At the SevenNet-l3i5 (machine-learned potential) level, NaRhF6 [R-3] shows a single-crystal elastic constant C44 of 12.75 GPa, a Voigt-Reuss-Hill Poisson ratio ν_VRH of 0.177, a vL (polycrystal) of 2.467 km s⁻¹, a polycrystalline shear wave velocity of 1.546 km s⁻¹ and a ΘD (elastic) of 203.0 K. According to DFT-PBEsol, InN [P42/mnm] has a single-crystal elastic constant C44 of 42.73 GPa, a Voigt-Reuss-Hill Poisson ratio ν_VRH of 0.340, a Vickers hardness (empirical model) of 6.752 GPa, a vL (polycrystal) of 5.294 km s⁻¹, a polycrystalline shear wave velocity of 2.604 km s⁻¹ and a ΘD (elastic) of 343.9 K. When InN (P63mc) is measured, the Debye temperature is 660 K (calorimetric, fit over narrow temperature range, heat capacity Debye fit). When InN (wurtzite, P63mc) is measured, the Knoop hardness is 1140 kgf/mm². At the SevenNet-l3i5 (machine-learned potential) level, GaMnCo₂ [#123] (initial structure: P4/mmm, variant 1) (remark: doubtful: it relaxed to a cell whose proportions differ from the given one's by over 8%) shows a single-crystal elastic constant C44 of 98.54 GPa, a Voigt-Reuss-Hill Poisson ratio ν_VRH of 0.344, a vL (polycrystal) of 5.554 km s⁻¹, a polycrystalline shear wave velocity of 2.706 km s⁻¹ and a ΘD (elastic) of 397.2 K. As measured, GaMnCo2 (L21 full Heusler, Fm-3m) has a Debye temperature of 360 K (single crystal, calorimetric, specific heat). At the MACE-MPA-0 (machine-learned potential) level, BaCeMn2O6 [P4/mmm] shows a single-crystal elastic constant C44 of 79.40 GPa, a Voigt-Reuss-Hill Poisson ratio ν_VRH of 0.287, a vL (polycrystal) of 6.268 km s⁻¹, a polycrystalline shear wave velocity of 3.428 km s⁻¹ and a ΘD (elastic) of 490.9 K. According to MACE-MPA-0 (machine-learned potential), Hf₄CN [#119] has a single-crystal elastic constant C44 of 94.22 GPa, a Voigt-Reuss-Hill Poisson ratio ν_VRH of 0.274, a vL (polycrystal) of 4.754 km s⁻¹, a polycrystalline shear wave velocity of 2.653 km s⁻¹ and a ΘD (elastic) of 349.8 K. At the MACE-MPA-0 (machine-learned potential) level, PtLaAsO [#129] shows a single-crystal elastic constant C44 of 33.15 GPa, a Voigt-Reuss-Hill Poisson ratio ν_VRH of 0.345, a vL (polycrystal) of 3.621 km s⁻¹, a polycrystalline shear wave velocity of 1.763 km s⁻¹ and a ΘD (elastic) of 224.3 K. At the MACE-MPA-0+D3(BJ) (machine-learned potential) level, Ti₂HfS₆ [#162] shows a single-crystal elastic constant C44 of 12.19 GPa and a Voigt-Reuss-Hill Poisson ratio ν_VRH of 0.237. At the PET-OMAD-S (machine-learned potential) level, TaTi₅ [#189] shows a single-crystal elastic constant C44 of 44.48 GPa, a Voigt-Reuss-Hill Poisson ratio ν_VRH of 0.311, a vL (polycrystal) of 5.326 km s⁻¹, a polycrystalline shear wave velocity of 2.792 km s⁻¹ and a ΘD (elastic) of 362.3 K. At the PET-OMat-S (machine-learned potential) level, GaRhCr₃V₃ [#146] shows a single-crystal elastic constant C44 of 110.3 GPa, a Voigt-Reuss-Hill Poisson ratio ν_VRH of 0.280, a vL (polycrystal) of 6.501 km s⁻¹, a polycrystalline shear wave velocity of 3.595 km s⁻¹ and a ΘD (elastic) of 508.3 K. According to PET-OMat-S (machine-learned potential), Cd₂Cu₂Mg₃P₄ [#164] has a single-crystal elastic constant C44 of 17.82 GPa, a Voigt-Reuss-Hill Poisson ratio ν_VRH of 0.366, a vL (polycrystal) of 4.637 km s⁻¹, a polycrystalline shear wave velocity of 2.131 km s⁻¹ and a ΘD (elastic) of 273.6 K. At the PET-OMat-S (machine-learned potential) level, CuLaSTe [#166] shows a single-crystal elastic constant C44 of 7.24 GPa, a Voigt-Reuss-Hill Poisson ratio ν_VRH of 0.397, a vL (polycrystal) of 3.562 km s⁻¹, a polycrystalline shear wave velocity of 1.472 km s⁻¹ and a ΘD (elastic) of 167.3 K. At the PET-OMat-S (machine-learned potential) level, LiCaP [#194] shows a single-crystal elastic constant C44 of 42.72 GPa, a Voigt-Reuss-Hill Poisson ratio ν_VRH of 0.180, a vL (polycrystal) of 6.854 km s⁻¹, a polycrystalline shear wave velocity of 4.282 km s⁻¹ and a ΘD (elastic) of 523.4 K. According to vdW-DF-cx, Ag₃Cd [#221] has a single-crystal elastic constant C44 of 57.70 GPa, a Voigt-Reuss-Hill Poisson ratio ν_VRH of 0.362, a vL (polycrystal) of 3.775 km s⁻¹, a polycrystalline shear wave velocity of 1.755 km s⁻¹ and a ΘD (elastic) of 226.1 K. According to PET-OMat-S (machine-learned potential), AlGaPd₂Zn₄ [#187] has a single-crystal elastic constant C44 of 27.01 GPa, a Voigt-Reuss-Hill Poisson ratio ν_VRH of 0.328, a vL (polycrystal) of 4.574 km s⁻¹, a polycrystalline shear wave velocity of 2.315 km s⁻¹ and a ΘD (elastic) of 306.9 K. At the MACE-MPA-0 (machine-learned potential) level, K₂CsAsO₄ [#121] shows a single-crystal elastic constant C44 of 11.79 GPa, a Voigt-Reuss-Hill Poisson ratio ν_VRH of 0.358, a vL (polycrystal) of 3.604 km s⁻¹, a polycrystalline shear wave velocity of 1.695 km s⁻¹ and a ΘD (elastic) of 204.8 K. According to MACE-MPA-0 (machine-learned potential), CuRh₂Ti₃ [#164] has a single-crystal elastic constant C44 of 22.56 GPa, a Voigt-Reuss-Hill Poisson ratio ν_VRH of 0.435, a vL (polycrystal) of 5.005 km s⁻¹, a polycrystalline shear wave velocity of 1.698 km s⁻¹ and a ΘD (elastic) of 233.6 K. At the MACE-MPA-0 (machine-learned potential) level, Tl2Se [P-3m1] shows a single-crystal elastic constant C44 of 7.19 GPa, a Voigt-Reuss-Hill Poisson ratio ν_VRH of 0.290, a vL (polycrystal) of 1.646 km s⁻¹, a polycrystalline shear wave velocity of 0.895 km s⁻¹ and a ΘD (elastic) of 90.56 K. At the SevenNet-0 (machine-learned potential) level, AgCoCaSi₂ [#119] shows a single-crystal elastic constant C44 of 24.96 GPa, a Voigt-Reuss-Hill Poisson ratio ν_VRH of 0.367, a vL (polycrystal) of 4.939 km s⁻¹, a polycrystalline shear wave velocity of 2.264 km s⁻¹ and a ΘD (elastic) of 293.1 K. At the SevenNet-0 (machine-learned potential) level, Zn₇MgS₅Se₃ [#156] shows a single-crystal elastic constant C44 of 22.11 GPa, a Voigt-Reuss-Hill Poisson ratio ν_VRH of 0.322, a vL (polycrystal) of 4.822 km s⁻¹, a polycrystalline shear wave velocity of 2.471 km s⁻¹ and a ΘD (elastic) of 294.8 K. At the Stillinger-Weber (force field) level, CdHg4Se5 [I-4] shows a single-crystal elastic constant C44 of 25.10 GPa, a Voigt-Reuss-Hill Poisson ratio ν_VRH of 0.322, a vL (polycrystal) of 3.211 km s⁻¹, a polycrystalline shear wave velocity of 1.644 km s⁻¹ and a ΘD (elastic) of 180.4 K. At the MACE-MPA-0 (machine-learned potential) level, AgPd₂Mg [#123] shows a single-crystal elastic constant C44 of 70.68 GPa, a Voigt-Reuss-Hill Poisson ratio ν_VRH of 0.329, a vL (polycrystal) of 4.313 km s⁻¹, a polycrystalline shear wave velocity of 2.180 km s⁻¹ and a ΘD (elastic) of 286.7 K. According to SevenNet-0 (machine-learned potential), CuV₃Ti₂ [#166] has a single-crystal elastic constant C44 of 37.23 GPa, a Voigt-Reuss-Hill Poisson ratio ν_VRH of 0.373, a vL (polycrystal) of 5.904 km s⁻¹, a polycrystalline shear wave velocity of 2.654 km s⁻¹ and a ΘD (elastic) of 365.2 K. According to PET-OMat-S (machine-learned potential), VKS₂ [#160] has a single-crystal elastic constant C44 of 28.78 GPa and a Voigt-Reuss-Hill Poisson ratio ν_VRH of 0.385. According to SevenNet-0 (machine-learned potential), AlErB₂O₆ [#148] has a single-crystal elastic constant C44 of 66.37 GPa, a Voigt-Reuss-Hill Poisson ratio ν_VRH of 0.289, a vL (polycrystal) of 7.105 km s⁻¹, a polycrystalline shear wave velocity of 3.868 km s⁻¹ and a ΘD (elastic) of 600.2 K.